First-principles data

r2SCAN meta-GGA gives a nanosheet of TiHf$_2$S$_4$Se$_2$ a computed minimum direct band gap of 0.635 eV.
Experimentally, Ga0.75Al0.25As (alloy, F-43m) has a band gap of 1.81 eV (film, 300 K, direct, reflectivity). HSEsol gives Ga$_3$AlAs$_4$ [P3m1] (-1.5% uniaxial strain along [0001]) a computed minimum direct band gap of 1.339 eV.
In experiments on Al0.5In0.5N (alloy, wurtzite, P63mc), the optical gap is 2.56 eV (film, sputtered on sapphire, degenerate n-type 10^20-10^21 cm-3, Burstein-Moss shifted). GLLB-SC predicts that InAlN$_2$ [P3m1] (-1% uniaxial strain along [0001]) has a computed minimum direct band gap of 2.150 eV.
r2SCAN meta-GGA gives Ag$_3$Bi$_2$ScSe$_6$ [P$\bar{3}$m1] (remark: doubtful) a computed minimum direct band gap of 1.157 eV.
GGA-PBEsol predicts that PbCdS$_2$ [Cm] (-0.75% uniaxial strain along [001]) has a computed minimum direct band gap of 1.356 eV.
HSEsol gives Ba$_2$CaB$_2$O$_6$ [C2/m] (-1% biaxial strain in the (001) plane) a computed minimum direct band gap of 5.745 eV.
Experimentally, BN (hexagonal (layered), P63/mmc) has a smallest direct gap of 6.42 eV (film, 300 K, photocurrent excitation spectroscopy). GW (G0W0 from PBE) predicts that w-BN [P63mc] (-2.4% uniaxial strain along [11-20]) has a computed minimum direct band gap of 10.12 eV.
rSCAN gives rubidium cadmium bromide [P6$_3$mc] a computed minimum direct band gap of 3.204 eV.
HSE06@PBE gives KBiZr2O6 [P4/mmm] a computed minimum direct band gap of 4.114 eV.
r2SCAN+D4 predicts that CuHFCl [R3m] (+1% biaxial strain in the (0001) plane) has a computed minimum direct band gap of 1.429 eV.
HSEsol predicts that H2YGaO4 [Pm] (-1% biaxial strain in the (001) plane) has a computed minimum direct band gap of 4.937 eV.
LDA (VWN) predicts that Zr3GeO8 [Cmmm] has a computed minimum direct band gap of 2.095 eV.
In experiments on unstrained CdTe (F-43m), the band gap is 1.56 eV (bulk). GLLB-SC gives cinnabar cadmium telluride [P3$_1$21] (on the lattice of HgTe) a computed minimum direct band gap of 0.731 eV.
HSE06 hybrid DFT predicts that a nanosheet of InSb$_3$Se$_2$Te$_4$ (on the lattice of BiSb3Se2Te4) has a computed minimum direct band gap of 1.388 eV.
In the lab, unstrained NaBr (rock salt, Fm-3m) shows a band gap of 7.1 eV (mostly low-temperature values). rev-vdW-DF2 gives NaBr [Fm-3m] (on the lattice of NaCl) a computed minimum direct band gap of 4.683 eV.
HSE06 hybrid DFT predicts that GeSnSSe [R3m] (+2% biaxial strain in the (0001) plane, other dimensions held) has a computed minimum direct band gap of 0.382 eV.